formula & space group & system & functional & result & experimental value \\
\hline
B2 VRu & Pm-3m & - & r2SCAN-L & density of states within about 0.4 eV of the Fermi level 1.679 states/eV per atom & - \\
W2O2ClF5 & C2/m & - & HSE06 & density of states within about 0.4 eV of the Fermi level 0.373 states/eV per atom & - \\
Fe4CoNiB4 & C2/m & - & HSE06 & density of states within about 0.4 eV of the Fermi level 0.255 states/eV per atom; spin polarisation near the Fermi level -39.32 %; largest spin moment on one atom 3.006 μB & - \\
PtMn$_3$ & Pm-3m & - & HISS & density of states within about 0.4 eV of the Fermi level 0.339 states/eV per atom; spin polarisation near the Fermi level -24.36 %; largest spin moment on one atom 4.459 μB & ordered moment = 3 μB (for Mn, give or take 0.3, at 77 K, by neutron diffraction, on a powder) \\
Ru$_2$ScSi$_2$ & I4/mmm & - & r2SCAN+rVV10 & density of states within about 0.4 eV of the Fermi level 0.463 states/eV per atom & - \\
AlZr$_3$C$_2$ & P6$_3$/mmc & in the Ti$_3$AlC$_2$ lattice & TM & density of states within about 0.4 eV of the Fermi level 0.423 states/eV per atom & - \\
SnHgCu$_2$Se$_2$STe & Cm & - & PBEsol+D3(BJ) & density of states within about 0.4 eV of the Fermi level 0.156 states/eV per atom & - \\
GaAlPt$_4$Lu$_4$ & C2/m & - & PBEsol & density of states within about 0.4 eV of the Fermi level 0.610 states/eV per atom; shear modulus (Hill average) 47.15 GPa; Young's modulus (Hill average) 126.5 GPa; highest zone-centre vibration of the computed cell 360.4 cm⁻¹; energy of mixing from Lu2Pt2Al and Lu2Pt2Ga in the Immm structure -1.850 meV/atom; Poisson's ratio (Hill average) 0.341 & - \\
NbZr$_3$Hf$_2$N$_6$ & P-6m2 & - & PBEsol & density of states within about 0.4 eV of the Fermi level 0.291 states/eV per atom; shear modulus (Hill average) 166.5 GPa; Young's modulus (Hill average) 416.9 GPa; elastic constant C11 527.3 GPa; elastic constant C12 151.9 GPa; elastic constant C13 151.0 GPa & - \\
BaPtZnIn & Cm & - & LDA & density of states within about 0.4 eV of the Fermi level 0.586 states/eV per atom & - \\
molybdenum monoarsenide & P-6m2 & - & HSE06 & density of states within about 0.4 eV of the Fermi level 0.338 states/eV per atom; highest zone-centre vibration of the computed cell 313.3 cm⁻¹ & - \\
TiSc & Pmma & - & optB88-vdW & density of states within about 0.4 eV of the Fermi level 1.487 states/eV per atom & - \\
θ-MnN & I4/mmm & -1.5% uniaxial strain along [110] & r²SCAN & density of states within about 0.4 eV of the Fermi level 0.300 states/eV per atom; highest zone-centre vibration of the computed cell 548.8 cm⁻¹; largest spin moment on one atom 3.434 μB; energy relative to the unstrained cell 1.638 meV/atom; uniaxial stress, positive in tension -4.303 GPa & unstrained MnN (theta-MnN, tetragonally distorted NaCl type, I4/mmm): ordered moment = 3.3 μB (for Mn, 300 K, neutron powder diffraction) \\
PtTi$_3$S$_3$Se$_5$ & P3m1 & - & r²SCAN & density of states within about 0.4 eV of the Fermi level 0.261 states/eV per atom & - \\
PtPdRu$_2$O$_8$ & Immm & - & r2SCAN+SOC & density of states within about 0.4 eV of the Fermi level 0.563 states/eV per atom & - \\
V10CrMo & C2/m & - & r2SCAN+rVV10 & density of states within about 0.4 eV of the Fermi level 1.329 states/eV per atom; energy of mixing from V5Cr and V5Mo in the Cmmm structure 5.801 meV/atom & - \\